Simulation summary

* Al4P3As [Cm]: SevenNet-0 (machine-learned potential) bulk modulus B 86 GPa
* HfO2 [P42/nmc]: DFT-PBEsol bulk modulus B 207 GPa [measured: HfO2 (PbCl2 type, Pnma): bulk modulus 340 GPa]
* Co3Fe [Pm-3m, No. 221]: DFT-r2SCAN bulk modulus B 201 GPa
* CuY [Pm-3m, No. 221]: DFT-PBE bulk modulus B 69 GPa [measured: bulk modulus 70.1 GPa (single crystal, from measured single-crystal elastic constants)]
* Cu2GaO4Sc [P-3m1, No. 164]: DFT-PBEsol bulk modulus B 154 GPa
* Ba2TiTaO6 [P4/mmm]: MACE-MPA-0 (machine-learned potential) bulk modulus B 148 GPa
* RuRh3Co2 [C2/m]: SevenNet-l3i5 (machine-learned potential) bulk modulus B 208 GPa
* As2Ga3N [I-4m2, No. 119], cell parameters taken from Al3NAs2: DFT-PBEsol bulk modulus B 105 GPa